{"formula": "tungsten digermanide (WGe2)", "sg": "I4/mmm", "case": "Si_Ge, substituted fraction x = 1/18", "xc": "GGA-PBEsol", "electronic density of states near the Fermi level (within about 0.4 eV) [states/eV per atom]": 0.266}
{"formula": "ordered HfS1.5Se0.5", "sg": "Pm", "xc": "HSE06+D3", "calculated E_gap [eV]": 1.55}
{"formula": "Y2Pt2In", "sg": "P4/mbm", "xc": "PET-MAD-S 1.6 (machine-learned potential)", "single-crystal elastic constant C44 [GPa]": 45.05, "Poisson's ratio (Hill)": 0.335, "polycrystalline longitudinal elastic wave velocity v_l [km/s]": 3.642, "transverse sound velocity v_t of the polycrystalline aggregate [km/s]": 1.816, "θ_D from the mean sound velocity [K]": 216.3}
{"formula": "CaSnO3", "sg": "R-3", "case": "(10-11) surface, 9.1 Å film", "xc": "HSE", "calculated E_gap [eV]": 3.80, "measured": "bulk CaSnO3 (R-3): band gap 4.4 eV (powder, optical absorption)"}
{"formula": "K5CuSb2", "sg": "R-3m", "case": "Zn substituting for Cu, 1 in 4", "xc": "r²SCAN", "a-axis lattice constant [Å]": 5.977, "cell parameter along the c axis [Å]": 28.23, "average of the 2 shortest interatomic distances from the doping site [Å]": 2.513, "ΔV/V (per-atom volumes) [%]": 1.728}
{"formula": "SbSe2", "sg": "R-3m", "case": "two-dimensional (2D) nanosheet, 4 layers thick", "xc": "r2SCAN+rVV10", "remark": "doubtful: the result may have an error that comes from the set-up or the analysis", "E_vac − E_F [eV]": 5.46}
{"formula": "Au3Ag2In", "sg": "P-6m2", "case": "(11-20)-oriented surface, 7.4 Å thick film", "xc": "r²SCAN", "⟨d_NN⟩ [Å]": 2.783, "z_max − z_min of the slab's atomic positions [Å]": 6.827, "shortest interatomic distance [Å]": 2.705}
{"formula": "ordered LaIn0.2Al0.8", "sg": "P4/mmm", "case": "Zn_Al (site 2 of 2), substituted fraction x = 1/16", "xc": "r²SCAN", "a-axis lattice constant [Å]": 3.858, "cell parameter along the c axis [Å]": 18.94, "average of the 8 shortest interatomic distances from the doping site [Å]": 3.275, "ΔV/V (per-atom volumes) [%]": -0.600}
{"formula": "RhNi", "sg": "I41/amd", "xc": "HSE", "remark": "doubtful: a missing or small moment may come from starting with too little spin, or none", "electronic density of states near the Fermi level (within about 0.2 eV) [states/eV per atom]": 0.855}
{"formula": "La5GaSe4", "sg": "I4/m", "xc": "GGA-PBEsol", "mean atomic volume [Å³/atom]": 27.8}
{"formula": "BaAuNiSn2", "sg": "P4/nmm", "case": "(1 0 0)-oriented surface, 4.7 Å thick film", "xc": "HISS+SOC", "remark": "doubtful", "electronic density of states near the Fermi level (within about 0.2 eV) [states/eV per atom]": 0.317}
{"formula": "BaAgAlGe2", "sg": "I-4m2", "xc": "AM05", "electronic density of states near the Fermi level (within about 0.4 eV) [states/eV per atom]": 0.363}
{"formula": "InAl2NP2", "sg": "I-4m2", "xc": "r2SCAN+SOC", "m_h* (harmonic average over directions) [mₑ]": 0.285}
{"formula": "W2Ir3RhAl2", "sg": "I4mm", "xc": "LDA", "mean atomic volume [Å³/atom]": 13.8}
{"formula": "Pt2Ni5", "sg": "I4/mmm", "case": "(1 0 1)-oriented surface, 7.9 Å thick film", "xc": "GGA-PBEsol", "γ_surf [J/m^2]": 2.46}
{"formula": "Ti2SnS2SeTe3", "sg": "P1", "xc": "r2SCAN+D3(BJ)", "electronic density of states near the Fermi level (within about 0.4 eV) [states/eV per atom]": 0.408, "mixing energy relative to Ti3S2SeTe3 and Sn3S2SeTe3 in the R3 structure [meV per atom]": 43.82}
{"formula": "orthorhombic vanadium(V) oxide", "sg": "Pmmn", "case": "P_O (2-fold site), 5% P doping", "xc": "HSE", "cell spin magnetic moment [μ_B]": 3, "maximum site-projected spin moment [μ_B]": 0.789}
{"formula": "CaBiO3", "sg": "P21/c", "case": "(010) surface, 9.0 Å film", "xc": "r²SCAN", "electron affinity χ [eV]": 4.47}
{"formula": "Zr2MnRh", "sg": "P4/mmm", "case": "(1 1 0)-oriented surface, 4.5 Å thick film", "xc": "HSE", "remark": "doubtful: a missing or small moment may come from starting with too little spin, or none", "electronic density of states near the Fermi level (within about 0.2 eV) [states/eV per atom]": 0.594}
{"formula": "Mo6CdS8", "sg": "R-3", "xc": "HSE", "electronic density of states near the Fermi level (within about 0.4 eV) [states/eV per atom]": 0.400}
{"formula": "La3GeS2", "sg": "P-3m1", "case": "(11-20)-oriented surface, 6.4 Å thick film", "xc": "SOGGA", "electronic density of states near the Fermi level (within about 0.2 eV) [states/eV per atom]": 0.887}
{"formula": "cesium tribromide (CsBr3)", "sg": "Pnma", "xc": "HSE", "a-axis lattice constant [Å]": 10.34, "b-axis lattice constant [Å]": 6.807, "cell parameter along the c axis [Å]": 9.695}
{"formula": "inverse Heusler Fe2CoAl", "xc": "optB86b-vdW", "net magnetization [Bohr magnetons per atom]": 1.19}
{"formula": "Rh4Ni", "sg": "Immm", "case": "(001) surface, 19.7 Å film", "xc": "WC", "remark": "doubtful: it includes the strain energy of another functional's geometry", "γ_surf [J/m^2]": 2.79}
{"formula": "V3W5", "sg": "P4/mmm", "xc": "r²SCAN", "a-axis lattice constant [Å]": 3.096, "cell parameter along the c axis [Å]": 12.35, "ρ [g/cc]": 15.03, "⟨d_NN⟩ [Å]": 2.671, "shortest interatomic distance [Å]": 2.667}
{"formula": "Ge2Sb2SeTe4", "sg": "Cm", "xc": "PET-OMat-S (machine-learned potential)", "lowest optical phonon frequency at Γ (imaginary shown as negative) [cm-1]": -50.00}
{"formula": "Ag3Te", "sg": "Pm-3m", "case": "Pb_Ag, substituted fraction x = 1/24", "xc": "r²SCAN", "electronic density of states near the Fermi level (within about 0.4 eV) [states/eV per atom]": 0.199}
{"formula": "ordered In0.5Ga0.5Sb", "sg": "Pmc2_1", "case": "(1 1 0)-oriented surface, 15.4 Å thick film", "xc": "r²SCAN", "electron affinity χ [eV]": 3.92}
{"formula": "BaCaSb", "sg": "P4/nmm", "case": "(1 0 1)-oriented surface, 12.9 Å thick film", "xc": "PET-OMat-S (machine-learned potential)", "γ_surf [J/m^2]": 0.46}
{"formula": "InAl4AsSb2P2", "sg": "Imm2", "xc": "r2SCAN+D3(BJ)", "m_h* (harmonic average over directions) [mₑ]": 0.317}
{"formula": "Mg2Pt3Si", "sg": "R-3m", "case": "neutral Mg vacancy, 24-atom cell", "xc": "GGA-PBEsol", "electronic density of states near the Fermi level (within about 0.4 eV) [states/eV per atom]": 0.277}
{"formula": "La4GaSb", "sg": "C2/c", "case": "neutral V_Ga, 24 atoms per supercell, pure elements as reference", "xc": "optB88-vdW", "remark": "doubtful: it includes the strain energy of another functional's geometry", "defect formation enthalpy ΔH_f [eV]": 2.18}